Simulation summary

Ag3AsSe3 [R3c] was studied in G0W0@r2SCAN, where its least direct gap by G0W0 from r2SCAN equals 1.88 eV and its excess of the least direct gap over the band gap by G0W0 from r2SCAN equals 0.46 eV.
RhY3Te4 [Cc, No. 9] (start: r²SCAN) was studied in G0W0@r2SCAN, where its least direct gap by G0W0 from r2SCAN equals 1.00 eV and its excess of the least direct gap over the band gap by G0W0 from r2SCAN equals 0.00 eV.
HfCs2F6 [Fm-3m, No. 225] (start: r²SCAN) was studied in G0W0@r2SCAN, where its least direct gap by G0W0 from r2SCAN equals 11.48 eV and its excess of the least direct gap over the band gap by G0W0 from r2SCAN equals 0.00 eV.
Ni3K2S4 [Fddd, No. 70] (start: r²SCAN) was studied in G0W0@r2SCAN, where its least direct gap by G0W0 from r2SCAN equals 1.63 eV and its excess of the least direct gap over the band gap by G0W0 from r2SCAN equals 0.11 eV.
wurtzite GaP [P63mc] was studied in G0W0@r2SCAN, where its least direct gap by G0W0 from r2SCAN equals 2.32 eV and its excess of the least direct gap over the band gap by G0W0 from r2SCAN equals 0.00 eV. In experiments on GaP (P63mc), the band gap is 2.19 eV (nanostructure, film, 10 K, photoluminescence excitation).
InSBr [P21/c] was studied in G0W0@r2SCAN, where its least direct gap by G0W0 from r2SCAN equals 3.74 eV and its excess of the least direct gap over the band gap by G0W0 from r2SCAN equals 0.00 eV.
Within G0W0@r2SCAN, Cl2O3 [P2_1, No. 4] (start: r²SCAN) is found to have a least direct gap by G0W0 from r2SCAN of 4.95 eV and an excess of the least direct gap over the band gap by G0W0 from r2SCAN of 0.01 eV.
tetragonal ZrOS [P4/nmm, No. 129] was studied in G0W0@r2SCAN, where its least direct gap by G0W0 from r2SCAN equals 1.85 eV and its excess of the least direct gap over the band gap by G0W0 from r2SCAN equals 0.00 eV.
Within G0W0@r2SCAN, CsBaBi [P63/mmc] (start: r²SCAN) is found to have a least direct gap by G0W0 from r2SCAN of 1.29 eV and an excess of the least direct gap over the band gap by G0W0 from r2SCAN of 0.10 eV.
BaSrOI2 [Ima2] (start: r²SCAN) was studied in G0W0@r2SCAN, where its least direct gap by G0W0 from r2SCAN equals 5.19 eV and its excess of the least direct gap over the band gap by G0W0 from r2SCAN equals 0.25 eV.
tetragonal VLaO4 was studied in G0W0@r2SCAN, where its least direct gap by G0W0 from r2SCAN equals 5.22 eV and its excess of the least direct gap over the band gap by G0W0 from r2SCAN equals 0.05 eV.
YP5 [P2_1/m, No. 11] was studied in G0W0@r2SCAN, where its least direct gap by G0W0 from r2SCAN equals 1.38 eV and its excess of the least direct gap over the band gap by G0W0 from r2SCAN equals 0.61 eV.